First-principles data

Ba (space group Im-3m) / HSE06 hybrid DFT / bulk modulus K 8 GPa [observed: bulk modulus 10.3 GPa (bcc)]
Tl (space group P63/mmc) / r2SCANh / bulk modulus K 34 GPa [observed: bulk modulus 35.9 GPa (298 K, isothermal)]
face-centered tetragonal In / AM05 / bulk modulus K 44 GPa [observed: bulk modulus 42 GPa]
C15 ZrCr2 (space group Fd-3m) / BLYP / bulk modulus K 168 GPa [observed: bulk modulus 162 GPa (C15)]
CeNiC2 (space group Amm2) / AM05 / bulk modulus K 169 GPa
antiferroelectric CKN / PBE0, Reuss's bound, as under hydrostatic pressure / bulk modulus K 15 GPa [observed: CKN (cubic, Fm-3m): bulk modulus 14.3 GPa (single crystal, 298 K, derived from single-crystal elastic constants)]
C15 Al2Y / HSE06 hybrid DFT / bulk modulus K 84 GPa [observed: bulk modulus 80 GPa]
AuIn2 (space group Fm-3m) / r2SCAN+D3 / bulk modulus K 75 GPa
zinc-blende GaSb (space group F-43m) / DFT-LDA / bulk modulus K 56 GPa [observed: bulk modulus 56 GPa (polycrystal, 298 K)]
monoclinic LaO4P / PET-OMat, Reuss's bound at 300 K, on a structure that the potential relaxed and DFT didn't / bulk modulus K 94 GPa [observed: bulk modulus 125 GPa (single crystal, high-pressure single-crystal X-ray diffraction)]
Ni3Si (space group Pm-3m) / optB86b-vdW / bulk modulus K 221 GPa
MAX-phase AlNTi2 / HSEsol / bulk modulus K 184 GPa [observed: bulk modulus 169 GPa (MAX phase)]